First-principles data

MgSn₃O₄ (I4mm), [110], [001] shear strain component = +3.6% by r²SCAN+rVV10 → calculated minimum direct energy gap 1.864 eV
Ga₄Al₃As₇ (R3) by LDA → calculated minimum direct energy gap 0.952 eV
BaCaAl₄Se₄Te₄ (C222) by HSE12 → calculated minimum direct energy gap 3.594 eV, median optical transition energy 6.300 eV
TeAsCl (C2/m) by GW (G0W0 from PBE) → calculated minimum direct energy gap 1.629 eV
BiSe2 (P-1), at 2 GPa by LDA → calculated minimum direct energy gap 0.198 eV
Sr₂CaSn₃O₉ (Pm) by HSE06 → calculated minimum direct energy gap 3.800 eV
Na₂H₄InO₄F (P4/nmm) by HSE06 → calculated minimum direct energy gap 5.133 eV, hole conductivity effective mass (directional harmonic mean) 4.287 m_0
Ba₄As₂S (Fd3̄m) by PBE0 → calculated minimum direct energy gap 2.174 eV
zinc aluminate spinel (Fd3̄m), +3.6% biaxial (111) strain at constant perpendicular cell length by evGW0@PBEsol → calculated minimum direct energy gap 5.968 eV
SnSeS (P4̄m2) by SOGGA11-X → calculated minimum direct energy gap 2.878 eV
BaSc2S4O12 (P-1), on the lattice of BaSc2Se4O12 by r2SCAN → calculated minimum direct energy gap 4.016 eV
ZnPbSeTe (P3m1) by SCAN → calculated minimum direct energy gap 1.039 eV
Mg₅ZnSe₅Te (P3) by HSE06 → calculated minimum direct energy gap 3.200 eV
rock-salt rubidium hydride by GW (G0W0 from PBE) → calculated minimum direct energy gap 5.122 eV; vs measured: optical gap = 4.91 eV (at an unstated temperature, by optical transmission)
RhTeCl (C2/m) by LC-ωPBE → calculated minimum direct energy gap 6.197 eV; vs measured: band gap = 0.7 eV (295 K, transmission EELS excitation onset)
InGaAl₃P₅ (R3m) by PBEsol0 → calculated minimum direct energy gap 2.837 eV
Mg₂Pb₄I₁₁Br (Pm) by DD-r²SCANH+SOC → calculated minimum direct energy gap 2.724 eV
ZnSiSbAs (I212121) by r2SCAN → calculated minimum direct energy gap 0.714 eV
ordered W₀.₅Mo₀.₅O₃ (R3m), -1.5% biaxial (0001) strain at constant perpendicular cell length by HSE06 → calculated minimum direct energy gap 3.257 eV, strain energy per atom 7.450 meV per atom, mean in-plane normal stress in the tension-positive convention -5.514 GPa
GeSe₂ (germanium diselenide) (I4̄2d), (001) biaxial strain, ε = +1.6% by evGW@r²SCAN → calculated minimum direct energy gap 3.541 eV; vs measured: unstrained GeSe2 (P21/c): band gap = 2.5 eV (crystalline)
huanzalaite (magnesium tungstate), -1.5% [010] uniaxial strain by HSE06 → calculated minimum direct energy gap 5.040 eV, strain energy per atom 1.435 meV per atom, tension-positive uniaxial stress -2.744 GPa; vs measured: unstrained MgWO4 (wolframite, P2/c): band gap = 4.06 eV (direct, optical absorption)
V₂Mn₃CoPb₂ (R3m) by HSE06 (remark: doubtful) → calculated minimum direct energy gap 1.097 eV
K2NiF4-type dicalcium silicate by DSH → calculated minimum direct energy gap 8.604 eV
CaSc2HfO6 (P4/mmm) by r2SCAN → calculated minimum direct energy gap 2.068 eV
SnO₂ (tin dioxide) (P2₁) by DD-RSH-CAM → calculated minimum direct energy gap 5.672 eV; vs measured: SnO2 (P42/mnm): band gap = 3.47 eV (298 K)
PbSiP₂ (I4̄2d) by r²SCAN-L → calculated minimum direct energy gap 0.527 eV
Sn₂ZrPbO₆ (P4mm), pressurized to 2.5 GPa by HSE06 → calculated minimum direct energy gap 3.313 eV
C₄H₂₀Cl₆Ir₂O₆ (P1̄) by HSE06+D3 → calculated minimum direct energy gap 3.780 eV
Ga₄S₄TeSe (Cm) by HSE06+D3 → calculated minimum direct energy gap 1.145 eV
BaNa2GeSSe3 (Cm), +2% biaxial strain in the (001) plane by PBEsol → calculated minimum direct energy gap 1.553 eV
K₆Fe₂O₅ (Cm) by HSE06 → calculated minimum direct energy gap 2.945 eV, max. atomic spin moment m_s 3.562 μB
CaSc₂SiO₆ (Cc), in the CaAl₂SiO₆ lattice by PBEsol → calculated minimum direct energy gap 4.519 eV